DFT (PBEsol) run on CdCuV₂O₇ [C2] (remark: doubtful: the run may have ended in a false, metastable or unconverged electronic or spin state) finished: volume = 12.7 Å³ per atom
r2SCAN meta-GGA run on Ta₈C₅ [R-3m], ε_[0001] = +3%, uniaxial finished: volume = 13.3 Å³ per atom
Stillinger-Weber (force field) run on CdZnS₂ [P-4m2], pressurized to 3 GPa finished: volume = 21.4 Å³ per atom
PET-OMAD-S (machine-learned potential) run on Ga₃AlSb₄ [Cm] finished: volume = 28.7 Å³ per atom
rVV10 run on WTa₃Se₂Te₆ [P3m1] finished: volume = 26.5 Å³ per atom
DFT (PBEsol) run on CaCN2 [R-3m], -1% biaxial strain in the (0001) plane finished: volume = 14.1 Å³ per atom; vs lab value: unstrained CaCN2 (R-3m): volume 14.54 Å³/atom (diffraction)
PET-OMAD-S+D3(BJ) (machine-learned potential) run on zircon-type ZrSiO₄, biaxial ε∥ = -1.5%, (100) plane finished: volume = 10.5 Å³ per atom; vs lab value: unstrained ZrSiO4 (I41/amd): volume 10.97 Å³/atom (diffraction)
Stillinger-Weber (force field) run on Zn5Se2Te3 [R3m], -2% biaxial strain in the (10-10) plane finished: volume = 25.5 Å³ per atom
DFT (PBE) run on LuNiC₂ [Amm2] finished: volume = 11.7 Å³ per atom
EAM (force field) run on bcc nickel finished: volume = 11.1 Å³ per atom; vs lab value: Ni (Fm-3m): volume 10.94 Å³/atom (diffraction)
DFT (PBEsol) run on hexagonal yttrium monoaluminate finished: volume = 11.7 Å³ per atom; vs lab value: volume 12.34 Å³/atom (diffraction)
DFT (PBE) run on B2 ScRu [Pm-3m], pressurized to 8 GPa finished: volume = 15.7 Å³ per atom; vs lab value: ScRu (Pm-3m) at ambient pressure: volume 16.43 Å³/atom (diffraction)